## ordered GaSe0.25S0.75, two-dimensional (2D) nanosheet, uniaxially strained in-plane by -0.8%, normal to a shortest lattice vector
DFT (PBEsol) results
remark: doubtful
harmonic average of the effective mass of holes over crystal directions: 3.484 mₑ

## tetragonal PtCo3CuAl3 (space group P4mm, no. 99)
PET-OMat-S (machine-learned potential) results
lowest Γ-point phonon frequency excluding acoustic modes (imaginary reported as negative): 90.41 1/cm

## L21 ScNi2In
DFT (PBE) results
volume: 15.5 Å3/atom

## TiWO5 (space group Pmn21), +1% biaxial strain in the (001) plane, other dimensions held
MACE-MPA-0 (machine-learned potential) results
E_strained − E_unstrained: 2.875 meV per atom
average of the two in-plane principal stresses (tension taken as positive): 3.211 GPa

## cubic Ni2RhCo (space group Fm-3m, no. 225)
DFT (PBEsol) results
heat of formation: 0.19 eV/atom

## monoclinic Zr6TiGeO16 (space group C2, no. 5)
SevenNet-l3i5+D3(BJ) (machine-learned potential) results
remark: without LO-TO splitting
highest-frequency Γ mode without LO–TO splitting: 752 1/cm

## InGa2As3 (space group P3m1)
DFT (PBEsol) results
volume: 24.5 Å3/atom

## trigonal B2AlSb3 (space group P3m1, no. 156)
DFT (PBEsol) results
remark: doubtful
DOS within ~0.4 eV of EF: 0.119 states/eV per atom

## Al5InSb6 (space group P31m)
r2SCAN meta-GGA results
harmonic average of the effective mass of holes over crystal directions: 0.216 mₑ

## 2H-WS2 (space group P63/mmc)
vdW-DF-C09 results
volume: 17.4 Å3/atom
measured: volume 17.68 Å³/atom (diffraction)

## GeBi2Sb2Te7 (space group P3m1), -2.4% biaxial strain in the (0001) plane, other dimensions held
AM05 results
remark: doubtful: the gap is so narrow that the bands may be crossed or inverted
computed energy band gap: 0.13 eV

## rhombohedral BiSbSeTe2 (space group R3m, no. 160), at a pressure of 6 GPa
HSE06@PBE results
remark: doubtful: the gap is so narrow that the bands may be crossed or inverted
computed energy band gap: 0.05 eV

## monoclinic Si8C5Ge3 (space group Pm, no. 6), at a pressure of 5 GPa
DFT (PBEsol) results
DOS within ~0.4 eV of EF: 0.187 states/eV per atom

## zinc-blende BAs, (001) plane strained biaxially by +0.5%
DFT (PBE) results
remark: without LO-TO splitting
highest-frequency Γ mode without LO–TO splitting: 674 1/cm
measured: unstrained BAs (zinc blende, F-43m): highest zone-centre phonon 698 cm⁻¹ (single crystal, 294 K, Raman spectroscopy)

## Mo2CoNiSi2 (space group R-3m), +2% biaxial strain in the (0001) plane, other dimensions held
DFT (PBEsol) results
average nearest-neighbor distance: 2.381 Å
smallest first-neighbour distance of cobalt: 2.399 Å
longest Co bond length in the first coordination shell: 2.459 Å

## monoclinic InGa4AlSb6 (space group Cm, no. 8)
PET-OMat-S (machine-learned potential) results
remark: without LO-TO splitting
highest-frequency Γ mode without LO–TO splitting: 302 1/cm